Simulation summary

r2SCAN predicts that D03 GaMn3 (at 4 GPa) has a volume per atom of 12.7 Å³ per atom.

SevenNet-0 (machine-learned potential) predicts that cubic Pt7Co (space group Fm-3m) has a volume per atom of 15.3 Å³ per atom.

vdW-DF-cx gives Li2TeBr6 (space group R-3) a volume per atom of 26.5 Å³ per atom.

r2SCAN predicts that La2Ir4GeSi3 (space group P-4m2) (-1.2% biaxial strain in the (001) plane) has a volume per atom of 17.7 Å³ per atom.

PBEsol gives cubic MnCsC3N3 (space group Fm-3m) a volume per atom of 15.5 Å³ per atom.

r2SCAN predicts that ZnS (space group P3m1) (at 4 GPa) has a volume per atom of 18.7 Å³ per atom. As measured, ZnS (16-layer polytype, P63mc) at ambient pressure has a volume of 19.78 Å³/atom (diffraction).

WC predicts that MgLa3Mn (space group Pm-3m) has a volume per atom of 29.0 Å³ per atom.

PBEsol predicts that In4SiS3 (space group Cmmm) has a volume per atom of 21.4 Å³ per atom.

PBEsol gives tetragonal BiInSe2 (space group P4/mmm) a volume per atom of 26.5 Å³ per atom.

r2SCAN gives monoclinic Zn4Au4Sr5BaAs8 (space group C2/m) (at 2 GPa) a volume per atom of 23.6 Å³ per atom.

PET-OMAD-S (machine-learned potential) gives hexagonal ZrMgTe2 (space group P63/mmc) (at 2 GPa) a volume per atom of 23.7 Å³ per atom.

PET-OMat-S (machine-learned potential) predicts that cubic Sn4Pt3Ni5Zr4 (space group P-43m) has a volume per atom of 16.8 Å³ per atom.

PET-MAD-S 1.6 (machine-learned potential) predicts that monoclinic TaAsP (space group P2/c) (-1.6% uniaxial strain along [010]) has a volume per atom of 16.8 Å³ per atom.

PBEsol predicts that orthorhombic ordered Ge1.5Si0.5C (space group Imm2) has a volume per atom of 15.4 Å³ per atom.

HISS+SOC gives monoclinic WCuS4 (space group P2/c) (at 4 GPa) a volume per atom of 17.7 Å³ per atom.

r2SCAN+D3(BJ) predicts that trigonal PtNbHfS6 (space group P3m1) (-1% uniaxial strain along [11-20]) has a volume per atom of 20.0 Å³ per atom.